1. Si3GeO8 in C2: rigid-ion Morse (force field) volume 14.5 A^3/atom
2. antiperovskite Ca3NSb: WC volume 22.3 A^3/atom [experimental value: volume 22.87 Å³/atom (diffraction)]
3. SnSi2Ge3 in Pmn2_1: GFN1-xTB (tight binding) volume 24.5 A^3/atom
4. CdI2-type PdTe2: DFT-PBEsol volume 23.9 A^3/atom [experimental value: volume 23.90 Å³/atom (113 K, diffraction)]
5. Sn2BiSb3Te8 in Pm: rev-vdW-DF2 volume 33.1 A^3/atom
6. BiSbSeTe2 in R3m: PBE+D3(BJ) volume 30.7 A^3/atom
7. Al2GaPSb2 in I-4m2: DFT (r2SCAN) volume 26.0 A^3/atom
8. CuPt-type InGaP2: PBE+D3 volume 23.3 A^3/atom
9. IrCoGeSi in P2_1: DFT (r2SCAN) volume 12.9 A^3/atom
10. TaP in P-6m2: DFT-PBEsol volume 15.5 A^3/atom
11. InGaSc2O6 in R3: DFT-PBE volume 11.8 A^3/atom
12. BaSr in Pm-3m: DFT (r2SCAN) volume 60.7 A^3/atom
13. CoCrS2Br2 in Pmm2: rev-vdW-DF2 volume 20.8 A^3/atom
14. ZrTiC2 in Pmmn: DFT-PBEsol volume 11.3 A^3/atom
15. Zr2CN in P4/mmm: DFT-PBEsol volume 12.2 A^3/atom
16. FeSbAs in Pmn2_1: DFT-PBEsol volume 17.0 A^3/atom
17. Bi2O2Se in I4/mmm: PBE+D4 volume 18.6 A^3/atom [experimental value: volume 18.49 Å³/atom (diffraction)]
18. PtNiGe2 in Pmc2_1: DFT-PBE volume 15.3 A^3/atom
19. ZrTiO4 in I-4m2: DFT (LDA) volume 12.5 A^3/atom
20. ZrO2 in P4_2/nmc: rigid-ion Morse (force field) (remark: doubtful) volume 11.0 A^3/atom [experimental value: volume 11.16 Å³/atom (diffraction)]
21. phenacite-type Ge3N4: SevenNet-l3i5+D3(BJ) (machine-learned potential) volume 12.5 A^3/atom
22. Co4MnW3P4 in Pm: DFT-PBE volume 12.0 A^3/atom
23. Al4SbAs2P in P-42m: DFT (r2SCAN) volume 23.8 A^3/atom
24. Al3In5Ga2As10 in Pm: DFT-PBEsol volume 25.4 A^3/atom